{"compound": "Rb2TeO2F4", "space_group": "I4/m", "system": "-2.25% uniaxial strain along [100]", "method": "SCAN", "energy relative to the unstrained cell [meV/atom]": 0.766, "uniaxial stress, positive in tension [GPa]": -0.444}
{"compound": "C4H5N3O5", "space_group": "P-1", "system": "(001) plane strained biaxially by +1.5%", "expt.": "unstrained C4H5N3O5 (P-1): volume 9.84 Å³/atom (170 K, diffraction)", "method": "rVV10", "volume [Å³ per atom]": 9.6}